We ran DD-RSH-CAM with spin-orbit coupling on monoclinic SnRb₂Te₄ (P2₁/c, No. 14) and found that its computed E_gap is 1.98 eV.

When orthorhombic barium tantalum oxynitride (Pmc2₁, No. 26) is calculated with r²SCANh, the atomic volume is 14.1 Å³/atom.

When monoclinic CaLaO₄F (Cm, No. 8) is calculated with DFT (r2SCAN), the E_form is -2.67 eV per atom.

When MgTe3 (P42/mmc) is calculated with DFT (r2SCAN), the E_form is -0.40 eV per atom.

We ran DFT (r2SCAN) on rhombohedral RhScSr₃O₆ (R-3c, No. 167) and found that its atomic volume is 13.6 Å³/atom.

We ran hybrid DFT (HSE06) on GeSiO4 (C2221) and found that its computed E_gap is 6.43 eV.

When rhombohedral TiCu₃Te₃I (R3m, No. 160) (temperature: 300, bands: hse06, carriers: electrons, doping: 19) is calculated with phonons at Γ and the response to a field (r²SCAN+rVV10), the static dielectric constant used in AMSET is 8.9 and the effective polar phonon energy is 19 meV.

We ran Boltzmann equation in PET-MAD, on a structure that the potential relaxed and DFT didn't on monoclinic MgCu₅Ge₂O₈ (C2/m, No. 12) (temperature: 300) and found that its directionally averaged lattice contribution to the thermal conductivity at 300 K (MLFF + BTE) is 14.09 W/m-K, its directionally averaged lattice thermal conductivity κ_L of the isotopically pure crystal at 300 K from the phonon BTE with an ML potential is 14.54 W/m-K, its mean relative phonon linewidth at 300 K (BTE, machine-learning potential) is 1.50 %, its κ_C/(κ_P + κ_C) at 300 K (phonon BTE, ML potential) is 3.00 %, its 4ph share of the total scattering rate of heat-carrying phonons at 300 K (phonon BTE with an ML potential) is 14.0 % and its thermal-conductivity-weighted median phonon mean free path at 300 K from the BTE with a machine-learning interatomic potential is 58.5 nm.

When zinc blende indium(III) arsenide (F-43m, No. 216) is calculated with r²SCAN+rVV10, the shear modulus is 29 GPa and the elastic modulus (E) is 74 GPa. As measured, it has a shear modulus of 29.5 GPa (isotropic average of measured elastic constants) and a Young's modulus of 74 GPa.

When LuAgMgTe3 (R3m) (temperature: 600, bands: hse06, carriers: electrons, doping: 19) is calculated with strained cells' levels (r²SCAN, without spin-orbit coupling), the deformation potential Ξ of the conduction band is 0.8 eV.

When orthorhombic AuPd₂Ra₂ (Cmce, No. 64) (spin-orbit: if heavy) is calculated with Eliashberg theory (on r²SCAN's linear response, with PBEsol's spin-orbit correction), the ξ_clean (r²SCAN, incl. spin-orbit coupling correction, if any) is 924 nm and the λ_ep⟨(ħω)²⟩ is 25 meV².

When triclinic Mg₂Ba₄B₃C₉O₁₅N₉ (P1, No. 1) is calculated with hybrid DFT (HSE06), the total magnetic moment per atom is 0.00 μ_B/atom.

When InGa3N4 (P-43m) is calculated with an optimally tuned hybrid (PBE-based), the short-range HFX fraction α_SR (tuned) is 19.1 % and the quadratic spread of the Wannier function used to tune the functional is 2.02 Å².

When the (11-20) surface of BaW6Br3Cl11 (P31c) is calculated with DFT (r2SCAN), the surface energy is 0.19 J/m2.

We ran rev-vdW-DF2 on tetragonal BaO2 (I4/mmm) and found that its density is 5.69 g cm⁻³ and its energy relative to the most stable decomposition products is -177 meV atom⁻¹. Experimentally, it has a density of 5.43 g/cm³ (tetragonal).

When rhombohedral Ag₃YTe₃ (R3m, No. 160) is calculated with r²SCAN+rVV10, the density is 6.60 g cm⁻³, the energy relative to the most stable decomposition products is 58 meV atom⁻¹ and the cohesive energy (E_coh) is 3.63 eV per atom.

When orthorhombic CdK₂SiO₄ (Pca2₁, No. 29) is calculated with r²SCAN+rVV10, the E_form is -2.25 eV per atom.

We ran hybrid DFT (HSE06) on YScNi2Sb2 (P-4m2) (temperature: 300) and found that its c-axis κ_l at T = 300 K obtained by solving the BTE at the HSE06 level is 7.71 W/m-K and its HSE06 isotope effect P = κ_pure/κ_nat − 1 on the lattice thermal conductivity at 300 K is 3.4 %.

We ran hybrid DFT (HSE06) on Bi4Te3S3 (R3m) and found that its computed direct band gap is 0.73 eV. In experiments on Bi2Te1.5S1.5 (alloy, R-3m), the band gap is 0.2 eV (ARPES at 10-80 K).

When hexagonal Sn₂LiKTe₃ (P6₃mc, No. 186) is calculated with r²SCANh, the atomic volume is 32.4 Å³/atom.

We ran HSEsol on trigonal CuPb₄Se₄Br (P3m1, No. 156) and found that its total magnetic moment per atom is 0.00 μ_B/atom.

When tetragonal copper iron selenide (P-4m2, No. 115) is calculated with hybrid DFT (HSE06), the computed direct band gap is 1.46 eV.

When cubic beryllium telluride (F-43m, No. 216) (temperature: 300) is calculated with Boltzmann equation in PET-MAD, on a structure that the potential relaxed and DFT didn't, the directionally averaged lattice contribution to the thermal conductivity at 300 K (MLFF + BTE) is 74.89 W/m-K, the largest eigenvalue of the κ_l tensor at 300 K (MLIP + BTE) is 74.89 W/m-K, the κ_L along the lowest-κ direction at 300 K (MLIP, BTE) is 74.89 W/m-K, the ratio of maximum to minimum directional lattice thermal conductivity at 300 K from the Boltzmann transport equation with a machine learning interatomic potential is 1.00, the directionally averaged lattice thermal conductivity κ_L of the isotopically pure crystal at 300 K from the phonon BTE with an ML potential is 122.83 W/m-K and the mean relative phonon linewidth at 300 K (BTE, machine-learning potential) is 0.30 %.

We ran r²SCAN+U+rVV10 on monoclinic Ni₂CuO₃ (C2/m, No. 12) and found that its atomic volume is 9.3 Å³/atom.

When TlSbO2 (P2/c) is calculated with DFT (r2SCAN), the density is 7.03 g cm⁻³, the energy relative to the most stable decomposition products is 11 meV atom⁻¹ and the cohesive energy (E_coh) is 3.77 eV per atom.

We ran AMSET without the carriers' screening of phonons (r²SCAN's bands fitted to HSE06's, with spin-orbit coupling) on chalcopyrite CuBSe₂ (I-42d, No. 122) (temperature: 900, bands: hse06, carriers: electrons, doping: 19) and found that its AMSET-calculated electron mobility μ_e at 900 K is 96 cm²/Vs, its electron drift mobility along the second-best axis at T = 900 K from AMSET is 104 cm²/Vs, its POP share of the total electron scattering rate at 900 K (pure crystal) is 89 %, its polar optical phonon scattering rate of electrons in the pure crystal at 900 K is 36.6 per ps, its μ_e (n = 10¹⁹ cm⁻³, 900 K, AMSET) is 67 cm²/Vs and its AMSET n-type conductivity at 900 K for n = 10¹⁹ cm⁻³ is 107 S/cm.

We ran DFT (r2SCAN) on cubic Cu₂Na (Fd-3m, No. 227) and found that its E_form is 0.13 eV per atom.

When orthorhombic BeMn₄B₃ (Imm2, No. 44) is calculated with DFT (r2SCAN), the maximum magnetic moment on an individual atom is 2.51 μB, the magnetization is 1.51 T, the modulus of the electron spin polarization P(E_F) is 10 % and the FM stabilisation energy against the most favourable competing order is 5 meV per magnetic atom.

When trigonal Bi₃BaGe₃As₅O₂₄ (P3, No. 143) is calculated with hybrid DFT (HSE06), the atomic volume is 12.3 Å³/atom.

We ran hybrid DFT (HSE06) on tetragonal FeCaN (P4₂/mmc, No. 131) and found that its computed E_gap is 0.00 eV.

When rhombohedral YNaSi₂O (R-3m, No. 166) is calculated with DFT (r2SCAN), the bulk modulus K is 37 GPa.

When tetragonal SnPbO₂ (P4mm, No. 99) is calculated with DFT (r2SCAN), the atomic volume is 19.2 Å³/atom.